Simulation summary

BaCuZr (P4/nmm)
functional: HISS+SOC
mean atomic volume: 28.4 Å³ per atom

Pt3S6Se2Sn (P3m1)
functional: rVV10
mean atomic volume: 20.9 Å³ per atom

NaO2RbZn (C2/c)
functional: HSE06
mean atomic volume: 15.8 Å³ per atom

Hf3P4Rh4Ti (P-43m)
functional: PBEsol
mean atomic volume: 16.7 Å³ per atom

Cd2S3Zn (P3m1)
functional: Stillinger-Weber (force field)
mean atomic volume: 23.0 Å³ per atom

InPbSb (P3m1)
functional: r2SCAN-L
mean atomic volume: 31.7 Å³ per atom

Ba2CaO3S3Zn3 (R3), (0001) in-plane biaxial strain of -3%
functional: PBEsol
mean atomic volume: 18.7 Å³ per atom

HfV4 (C2/m)
functional: rev-vdW-DF2
mean atomic volume: 15.0 Å³ per atom

SeTe5Zn6 (Pmm2)
functional: PET-MAD-S 1.6 (machine-learned potential)
mean atomic volume: 27.5 Å³ per atom

Ga2InN5Sc2 (C2/m)
functional: PBEsol
mean atomic volume: 10.8 Å³ per atom

Cs2F2H4K3Na (C2), (001) in-plane biaxial strain of +1.5%
functional: r²SCAN
mean atomic volume: 23.7 Å³ per atom

stannite-type Cu2HgSnTe4
functional: LDA
mean atomic volume: 28.4 Å³ per atom

C2LiLuO6 (R-3), +0.8% uniaxial deformation along [0001]
functional: PBEsol
mean atomic volume: 10.4 Å³ per atom

SrMg6InGa (P4mm)
functional: PET-OMat-S (machine-learned potential)
mean atomic volume: 25.0 Å³ per atom

ordered Hf0.5Zr0.5Pd2 (F-43m)
functional: PBEsol
mean atomic volume: 16.7 Å³ per atom

SOCl2 (P21/m)
functional: rVV10
mean atomic volume: 23.4 Å³ per atom

Hg3LaSi (Fmm2)
functional: r2SCAN+SOC
mean atomic volume: 23.3 Å³ per atom

Au6CdPd (I4/mmm), 6 GPa
functional: r²SCAN
mean atomic volume: 16.8 Å³ per atom

ordered Rb0.5K2.5P (P3m1), (0001) in-plane biaxial strain of -1.5%
functional: r²SCAN
mean atomic volume: 35.0 Å³ per atom

C3Si2Zr (Imm2)
functional: PBEsol
mean atomic volume: 12.1 Å³ per atom

K2O3Te (P321)
functional: PBEsol
mean atomic volume: 20.0 Å³ per atom
lab value: K2O3Te (P-3): volume = 20.11 Å³/atom (diffraction)

BaBiCdF (P4/nmm)
functional: r²SCAN
mean atomic volume: 27.0 Å³ per atom

CNTa2 (P3m1)
functional: MACE-MPA-0 (machine-learned potential)
mean atomic volume: 13.0 Å³ per atom

AgAlTe2 (P42/m)
functional: MACE-MPA-0 (machine-learned potential)
mean atomic volume: 38.2 Å³ per atom
lab value: AgAlTe2 (I-42d): volume = 29.31 Å³/atom (diffraction)

Al2CuIr (P63mc)
functional: PBEsol
mean atomic volume: 14.4 Å³ per atom

Pb3Rh5 (Cmmm)
functional: r2SCAN+SOC
mean atomic volume: 17.1 Å³ per atom

pyrophanite (MnO3Ti) (R-3)
functional: MACE-MPA-0 (machine-learned potential)
remark: not the ground state
mean atomic volume: 11.4 Å³ per atom
lab value: volume = 10.89 Å³/atom (diffraction)

Au3LiLu4 (P4/mmm)
functional: HSE06
mean atomic volume: 22.5 Å³ per atom

Ba2Cl2S (P-3m1)
functional: HSE06+D3
mean atomic volume: 32.3 Å³ per atom

Au2LaP2Sr (P-3m1), -3.6% uniaxial deformation along [11-20]
functional: HSE12s
mean atomic volume: 22.5 Å³ per atom

ordered Sn0.5Si0.5O2 (Pmn21)
functional: rigid-ion Morse (force field)
mean atomic volume: 10.1 Å³ per atom

K2PtSe2 (Cmc21)
functional: SevenNet-0 (machine-learned potential)
mean atomic volume: 28.7 Å³ per atom